When La₂AsPO₈ in I4̄ (+1% uniaxial strain parallel to [100]) is calculated with r²SCAN, the theoretical smallest direct gap is 5.055 eV. When Si2CP4 in Aea2 (+5.4% shear strain between [010] and [100]) is calculated with SCAN+rVV10, the theoretical smallest direct gap is 0.833 eV. We ran B3LYP on Sn₆SiO₈ in F4̄3m and found that its theoretical smallest direct gap is 3.152 eV. We ran DD-r2SCANH on H₄GeNCl₃ in R3 (fixed H₄SnNCl₃ cell) and found that its theoretical smallest direct gap is 5.286 eV. We ran optB88-vdW on GaScAl₂N₄ (gallium scandium aluminum nitride) in I4̄m2 and found that its theoretical smallest direct gap is 1.586 eV. We ran SCAN+rVV10 on PbZrSe₃ (lead zirconium selenide) in Pm3̄m and found that its theoretical smallest direct gap is 0.449 eV. When Cd₄S₂SeTe in P4̄m2 is calculated with r²SCAN, the theoretical smallest direct gap is 0.933 eV. When Ag₃AsO₄ in P4̄3n (ε_biax = -3% in the (001) plane, all other strains zero) is calculated with HSE06 (remark: doubtful), the theoretical smallest direct gap is 1.233 eV. Experimentally, unstrained Ag3AsO4 (P-43n) has a band gap of 1.55 eV (powder, diffuse reflectance). When AlN (aluminum nitride) in F4̄3m is calculated with GW (G0W0@HSE06), the theoretical smallest direct gap is 6.503 eV. In experiments on AlN (F-43m), the smallest direct gap is 5.93 eV (film, spectroscopic ellipsometry). We ran HSE06+D3(BJ) on Sn₂TeSe₆ in P3̄1m and found that its theoretical smallest direct gap is 1.619 eV. We ran r2SCAN0 on ZnS (zinc sulfide) in P3m1 and found that its theoretical smallest direct gap is 4.295 eV. In experiments on ZnS (zinc blende, F-43m), the band gap is 3.68 eV (direct, bulk). When ScSb3Se4Te2 in Cm (-3% uniaxial strain along [010], other dimensions held) is calculated with GW (G0W0@r2SCAN), the theoretical smallest direct gap is 1.188 eV. When RbNiO₆I in P312 is calculated with TASK, the theoretical smallest direct gap is 1.687 eV. We ran WC on RbIF in I4/mmm and found that its theoretical smallest direct gap is 1.414 eV. When TePCl in P3m1 is calculated with HSE06+D3, the theoretical smallest direct gap is 1.730 eV, the Voigt–Reuss–Hill shear modulus is 19.41 GPa, the Young's modulus (Voigt–Reuss–Hill average) is 47.65 GPa, the second-order elastic constant C11 is 97.31 GPa, the second-order elastic constant C12 is 20.44 GPa and the second-order elastic constant C13 is 11.34 GPa. When CSe₂ in P4₂/mnm (at a pressure of 3 GPa) is calculated with HSE06+D3, the theoretical smallest direct gap is 2.413 eV. When Ag₄CuCl₅ (silver copper chloride) in R3m (+1.6% equibiaxial strain in (0001)) is calculated with r²SCAN, the theoretical smallest direct gap is 0.524 eV. We ran PBEsol+D3 on C₂₅H₂₃NSe in C2 and found that its theoretical smallest direct gap is 1.776 eV. When Pb₃CdSe₄ (lead cadmium selenide) in Amm2 (at a pressure of 3 GPa) is calculated with M08-SO, the theoretical smallest direct gap is 2.925 eV and the median photon energy hν for optical transitions is 5.274 eV. We ran HSE06 on Sc₂Sb₄O₈BrCl in I4/mmm and found that its theoretical smallest direct gap is 2.441 eV and its hole effective mass mh* harmonically averaged over directions is 0.676 m0. When C₂N₂S₂Se in Pnma is calculated with rVV10, the theoretical smallest direct gap is 2.032 eV. We ran TM on ScSiNO₂ in Imma and found that its theoretical smallest direct gap is 1.562 eV. We ran GGA-PBEsol on AgCuCdSiTe₄ in I4̄ (+1.6% equibiaxial strain in (001)) (remark: doubtful: the gap is so narrow that the bands may be crossed or inverted) and found that its theoretical smallest direct gap is 0.141 eV. When PtS in P42/m (+2.25% shear strain between [100] and [001]) is calculated with sX-LDA, the theoretical smallest direct gap is 1.291 eV. As measured, PtS (tetragonal, B17, P42/mmc) has a band gap of 0.64 eV (polycrystal, thermal gap, p-type).